CdBr₂, neutral missing cadmium atom (v_Cd) in a sheet, 36 atoms per supercell by HSE06 => ionization potential (IP) 7.95 eV
TiW2SnS8 (C2/m) by PET-MAD-S 1.6 (machine-learned potential) => volume 20.5 Å³/atom
ordered Zr₀.₅Ti₀.₅Si (Pmc2₁, No. 26) by PET-OMat-S (machine-learned potential) => E_f -0.82 eV atom⁻¹
Cu2GaAlO4 (C2/m), under +2.4% of biaxial strain in the (10-10) plane by r2SCAN0 => calculated largest energy gap near the Fermi level 3.623 eV, calculated highest occupied to lowest unoccupied eigenvalue gap 3.623 eV; vs measured: unstrained CuAl0.5Ga0.5O2 (alloy, R-3m): band gap = 2.84 eV (optical absorption)
Sb2S3 (P-3m1), sheet, 2 layers by PBE+D3(BJ) => average nearest-neighbor distance 2.705 angstrom, out-of-plane distance between the outermost atoms 15.80 angstrom, average interlayer spacing 9.302 angstrom
Li2VCoP2 (P-4m2) by SevenNet-l3i5 (machine-learned potential) => ω_max(Γ) of the simulation cell 401.8 1/cm
Sc₂O₃, (0001) film, approximately 7 Å thick, with S on the outermost O sites by LDA => D(E) averaged from about 0.2 eV below to about 0.2 eV above E_F 0.232 states/eV per atom
ZnSiAsSb (R3m), neutral Si-on-As antisite, 28-atom cell, from the pure elements by optB88-vdW (remark: doubtful: it includes the strain energy of another functional's geometry) => formation enthalpy 1.21 eV
ordered Hg₀.₂Zn₀.₈S (R3m, No. 160) by PBEsol => E_f -0.66 eV atom⁻¹
SnS₂, sheet by PBEsol => ionization potential (IP) 6.81 eV
ordered GaTe₀.₅Se₀.₅ (P6̄m2, No. 187), neutral missing selenium atom (v_Se), 32-atom supercell, elemental reference states by PBE+D3(BJ) => formation enthalpy 3.08 eV
MnP-type NiSi (001) (Pnma, No. 62), thickness t = 8.4 Å by r²SCAN => D(E) averaged from about 0.2 eV below to about 0.2 eV above E_F 0.505 states/eV per atom
TiSiC₂ (P3m1, No. 156), phosphorus-on-carbon substitution (P_C) (site 2 of 6), substituted fraction x = 1/18 by PBEsol => M_tot per cell 1 μ_B, maximum atom-resolved spin moment 0.113 μ_B
As₂FeAlO₆ (R3m, No. 160) by PBE (remark: doubtful) => harmonic average of the effective mass of holes over crystal directions 2.619 m₀
SnCu₃ (100) (Pmmn, No. 59), thickness t = 4.3 Å by PBE => work function 4.48 eV
AlGaIn₂O₆ (Cm, No. 8) by PBE => E_f -1.88 eV atom⁻¹
ordered AlP₀.₆Sb₀.₄ (C2, No. 5) by PBE => harmonic average of the effective mass of holes over crystal directions 0.331 m₀
VTi₂C₃ (Immm, No. 71) by PBEsol => density 5.337 g/cc, average nearest-neighbor distance 2.104 angstrom, length of lattice vector a 2.990 angstrom, lattice parameter b 4.231 angstrom, unit-cell edge length c 8.986 angstrom, mean Ti–neighbor distance (6 nearest neighbors) 2.124 angstrom
ordered GeS₀.₂Te₀.₈ (010) (Cm, No. 8), thickness t = 6.1 Å by LDA => ionization potential (IP) 4.92 eV
WSTe (P6̄m2, No. 187), chromium-on-tungsten substitution (Cr_W) (next to 6 Te), dopant: Cr, 12.5% by PBE (remark: doubtful) => calculated highest occupied to lowest unoccupied eigenvalue gap 0.000 eV
Ta₄HfC₅ (C2/m, No. 12), neutral interstitial nitrogen (Nᵢ), 30-atom supercell, elemental reference states by SevenNet-l3i5 (machine-learned potential) => formation enthalpy 3.23 eV
HfSSe (P3m1, No. 156), sheet, 4 monolayers by PBE+D3(BJ) => cleaving energy 0.44 J/m²
HfAgRbTe₃ (P2₁/m, No. 11) by MACE-MPA-0+D3(BJ) (machine-learned potential) => volume 30.6 Å³/atom; vs measured: volume = 31.51 Å³/atom (diffraction)
ZnHgSSe (112̄0) (R3m, No. 160), thickness t = 16.3 Å by Stillinger-Weber (force field) => surface energy γ 0.79 J/m²
WNbSTe₃ (P3m1, No. 156), antimony-on-tellurium substitution (Sb_Te) (site 3 of 3), substituted fraction x = 1/12 by r2SCAN+rVV10 => length of lattice vector a 3.448 angstrom, unit-cell edge length c 14.03 angstrom, average bond length at the dopant site (3 nearest neighbors) 2.891 angstrom, volumetric strain based on volume per atom -1.095 %
MoW₂ (110) (Cmme, No. 67), thickness t = 3.8 Å by LDA => D(E) averaged from about 0.2 eV below to about 0.2 eV above E_F 1.082 states/eV per atom
BiSbSeTe2 (R3m), sheet, 3 layers by HSE06@PBE (remark: doubtful) => ionization potential (IP) 4.79 eV
ordered PtGe₀.₅Si₀.₅ (100) (Pmma, No. 51), thickness t = 5.0 Å by LDA => D(E) averaged from about 0.2 eV below to about 0.2 eV above E_F 0.168 states/eV per atom
chalcopyrite InCuSe₂ (110), thickness t = 8.3 Å by PBE => ionization potential (IP) 5.01 eV; vs measured: InCuSe2 (I-42d): ionisation energy = 5.65 eV (single crystal, (011) face, photoelectron spectroscopy)
SnGeO4, (100) film, about 10 Å thick ({110} on the underlying tetragonal axes), with Te for the outermost O by LDA => work function 4.89 eV
Al₉PdCoEu (P6̄m2, No. 187), neutral cobalt-on-aluminum antisite defect (Co_Al) (10-fold site), 24 atoms per supercell by PBEsol => average nearest-neighbor outward relaxation at the defect site -0.144 angstrom, largest host-atom relaxation distance 0.350 angstrom
AlGaIn₂Sb₄ (112̄0) (R3m, No. 160), thickness t = 9.1 Å by PBE => calculated minimum direct band gap 0.848 eV